Calculated properties

r2SCAN+rVV10 predicts that wurtzite HgTe (wurtzite-type initial configuration) has a mean atomic volume of 35 Å^3/atom. As measured, HgTe (F-43m) has a volume of 33.50 Å³/atom (diffraction).
SCAN gives HgInO (No. 67) (P = 9 GPa) a mean atomic volume of 18 Å^3/atom.
GGA-PBEsol predicts that Li4NCl (No. 166) ((0001) in-plane biaxial strain of -3%) has a mean atomic volume of 12 Å^3/atom.
GGA-PBE predicts that ordered Hf0.2Zr0.8N (No. 166) has a mean atomic volume of 12 Å^3/atom.
GGA-PBE gives Sc2AlGaO6 (R3) (+2.4% biaxial strain in the (0001) plane) a mean atomic volume of 11 Å^3/atom.
r²SCAN gives ZrAl (No. 187) a lowest q = 0 optical phonon frequency ν_opt (minus sign if imaginary) of 156.7 cm-1.
GGA-PBEsol predicts that YLuO3 (R-3c) (on the lattice of LaLuO3) (remark: doubtful) has an average nearest-neighbor distance of 2.191 Å.
GGA-PBEsol predicts that purple gold (Al2Au) (P = 4 GPa) has a mean atomic volume of 17 Å^3/atom. In the lab, Al2Au (Fm-3m) at ambient pressure shows a volume of 18.00 Å³/atom (diffraction).
GGA-PBE gives TiZrBa2O6 (No. 123) a mean atomic volume of 14 Å^3/atom.
LAK predicts that TaTiN2 (No. 123) has a D(E) averaged from about 0.2 eV below to about 0.2 eV above E_F of 0.449 states/eV per atom and an average Fermi velocity of 8.085 10⁵ m/s.
GGA-PBEsol predicts that β-Mo2N has a D(E) averaged from about 0.2 eV below to about 0.2 eV above E_F of 0.672 states/eV per atom.
r2SCAN0 gives V2NaO5 (No. 59) (starting structure Pmn2_1) a largest on-site spin moment of 0.669 Bohr magnetons.
MACE-MPA-0 (machine-learned potential) predicts that rhombohedral GeTe (remark: without LO-TO splitting) has a highest optical phonon frequency at Γ of 140 cm-1. In the lab, it shows a highest zone-centre phonon of 122 cm⁻¹ (rhombohedral, A1 mode, Raman).
PET-OMat-S (machine-learned potential) gives 4H-SiC ((0001) in-plane biaxial strain of +4.5%) a mean atomic volume of 11 Å^3/atom. Experiment gives unstrained SiC (R3m) a volume of 10.36 Å³/atom (diffraction).
PBE+D3(BJ) gives Al5GaSb6 (No. 6) (remark: doubtful: it includes the strain energy of another functional's geometry) a formation enthalpy of -0.1 eV/atom.
GGA-PBEsol predicts that BiNbLi2O6 (No. 146) (ε_[1-100] = -1.6%, uniaxial) has a mean atomic volume of 12 Å^3/atom.